Simulation summary

Crystal	Symmetry	Case	Method	Remark	top zone-centre optical mode [cm⁻¹]	measured
orthorhombic Li2PdO2	Immm	-	PET-OMat-S (machine-learned potential)	without LO-TO splitting	592	-
In8P3As2Sb3	P3m1	-	PET-MAD-S 1.6 (machine-learned potential)	without LO-TO splitting	313	-
C	-	nanosheet, biaxial strain ε∥ = +2.4%	DFT (PBE)	without LO-TO splitting	1427	-
trigonal La2O2Se	P-3m1	-	DFT (PBEsol)	without LO-TO splitting	387	-
cubic BaB6	Pm-3m	(111) plane strained biaxially by +1.5%	PET-OMat-S (machine-learned potential)	without LO-TO splitting	1048	-
MnFePd3Ni3	P-4m2	-	SevenNet-0 (machine-learned potential)	without LO-TO splitting	218	-
rhombohedral Ca2O	R-3m	in the Ca2N lattice	PBE+D3(BJ)	without LO-TO splitting	250	-
CuPt-ordered InAs0.5Sb0.5	R3m	-	DFT (PBEsol)	without LO-TO splitting	203	-
hexagonal Al4AsPSe3	P-6m2	-	MACE-MPA-0 (machine-learned potential)	without LO-TO splitting	311	-
monoclinic In3Al3P4As2	Cm	-	PET-OMat-S+D3(BJ) (machine-learned potential)	without LO-TO splitting	435	-
tetragonal Fe4Co3Pd	P4/mmm	-	PET-OMat-S (machine-learned potential)	without LO-TO splitting	277	-
NbSSe	-	nanosheet	PET-OMat-S (machine-learned potential)	without LO-TO splitting	351	-
trigonal Zr4Al2CN	P-3m1	-	DFT (PBEsol)	without LO-TO splitting	588	-
tetragonal Ca2FeVO6	P4/mmm	-	SevenNet-0 (machine-learned potential)	without LO-TO splitting	704	-
rocksalt ScN	Fm-3m	strained +3.38% in shear between [110] and [001]	r2SCAN meta-GGA	without LO-TO splitting	307	ScN (Fm-3m): highest zone-centre phonon 340.7 cm⁻¹ (film, spectroscopic ellipsometry)
tetragonal MgScSe2I	I-4m2	at 3 GPa	DFT-LDA	without LO-TO splitting	338	-
CaBGeN	P4/nmm	-	PET-OMAD-S (machine-learned potential)	without LO-TO splitting	1292	-
Cs2PbSnI6	P4/m	-	DFT (PBEsol)	without LO-TO splitting	113	-
monoclinic Ag3CuNi2Sn2	Pm	-	PET-OMat-S (machine-learned potential)	without LO-TO splitting	187	-
cubic HfTa3C4	Pm-3m	at 2.5 GPa	r2SCAN meta-GGA	without LO-TO splitting	663	-
cubic ZnTe	F-43m	(001) plane strained biaxially by +2.4%	revPBE+D3(BJ)	without LO-TO splitting	186	unstrained ZnTe (F-43m): highest zone-centre phonon 176.8 cm⁻¹ (inelastic neutron scattering at room temperature)
trigonal Li2Pb2Mg2O5	P-3m1	-	MACE-MPA-0 (machine-learned potential)	without LO-TO splitting	538	-
hexagonal FeNiSn2	P6/mmm	-	PET-OMat-S (machine-learned potential)	without LO-TO splitting	262	-
rhombohedral Ba2LaSbO6	R-3	+2% biaxial strain parallel to (0001), zero out-of-plane strain	DFT (PBE)	without LO-TO splitting	634	-
Hf2ZrS2Se4	-	nanosheet, uniaxial strain of +0.75% in the sheet plane, transverse to the shortest primitive vector	DFT (PBEsol)	without LO-TO splitting	301	-
akimotoite (MgSiO3)	R-3	+1% uniaxial strain along [0001]	r2SCAN+rVV10	without LO-TO splitting	795	unstrained MgSiO3 (R-3): highest zone-centre phonon 802 cm⁻¹ (powder, 293 K, Raman spectroscopy)
BaSi2	P4132	on the lattice of SrSi2	r2SCAN meta-GGA	without LO-TO splitting	414	BaSi2 (orthorhombic, Pnma): highest zone-centre phonon 486 cm⁻¹ (film, Raman microscopy)
tetragonal HfNbRu2Mo4	P4/mmm	-	SevenNet-0 (machine-learned potential)	without LO-TO splitting	196	-
IrSi	Pm-3m	-	SevenNet-0 (machine-learned potential)	without LO-TO splitting	36	-
zincblende GaAs	-	ε_[110] = +3%, uniaxial	bond-order (force field)	without LO-TO splitting	301	unstrained GaAs (F-43m): highest zone-centre phonon 269.1 cm⁻¹ (polycrystal, 295 K, micro-Raman)
tetragonal ordered AlP0.5Sb0.5	P-4m2	ε_[100] = -1.2%, uniaxial	PET-OMat-S (machine-learned potential)	without LO-TO splitting	378	-
trigonal TiS2	P-3m1	(0001) plane strained biaxially by +2.4%	r2SCAN+rVV10	without LO-TO splitting	357	-